Calculated properties

Calculations on H2CdO2 [Cm] (+2% uniaxial strain along [100], other dimensions held) with DFT (LDA) yield an E(ε) − E(0) of 0.794 meV per atom and a uniaxial stress (+ tensile, − compressive) of 1.890 GPa.
With GFN1-xTB (tight binding), we obtain for a freestanding sheet of W₃S₄Se₂ (biaxially strained in plane by +1.2%) a theoretical band gap Eg of 1.92 eV.
Calculations on Bi₂Al₂Li₃ [C2/m] (biaxial ε∥ = -2.4%, (100) plane) with DFT-PBEsol yield a longest center-to-vertex distance in the Bi coordination polyhedron of 2.956 angstrom and a lattice strain Δd/d0 of the (100) planes of 2.114 %.
Calculations on SbNbCl8 [C2/m] (at 0.5 GPa) with PBE+D3(BJ) yield a longest center-to-vertex distance in the Nb coordination polyhedron of 2.538 angstrom and a dilatation ΔV/V of -3.169 %.
With rigid-ion Morse (force field), we obtain for rutile GeO2 [P42/mnm] (-1% uniaxial strain along [001]) a lowest Γ-point phonon frequency excluding acoustic modes (imaginary reported as negative) of 223.7 cm⁻¹.
With GW (G0W0 from PBE), we obtain for HfZrNi2Sn2 [R3m] a theoretical band gap Eg of 0.83 eV.
Calculations on Cu2O [Pn-3m] (+2.4% biaxial strain in the (110) plane) with DFT-PBE yield an atomic volume of 13.5 Å3/atom. Measurements on unstrained Cu2O (Pn-3m) find a volume of 12.96 Å³/atom (diffraction).
With DFT-PBEsol, we obtain for ordered Al₀.₈₇₅Ga₀.₁₂₅N [P3m1] a mass per unit volume of 3.638 g/cm^3, an average nearest-neighbor distance of 1.897 angstrom, an a-axis lattice constant of 3.122 angstrom, a c of 20.05 angstrom and a mean bond length between the Al site and its 4 nearest neighbours of 1.897 angstrom.
With PET-OMat-S (machine-learned potential), we obtain for Mg₂Mn₆CN [P4/mmm] (remark: without LO-TO splitting) an ω_max(Γ) of 652 cm⁻¹.
With vdW-DF, we obtain for Zn₂AsBr [R3m] an atomic volume of 28.7 Å3/atom.
With DFT-r2SCAN, we obtain for PbTe [P63/mmc] a theoretical band gap Eg of 1.38 eV. Experiment gives PbTe (rock salt, Fm-3m) a band gap of 0.19 eV (4 K, earlier experiment).
With MS2, we obtain for HfZr2SiO8 [C2/m] (-1% uniaxial strain along [100]) (remark: doubtful) a conduction-band effective mass of 0.70 m_e.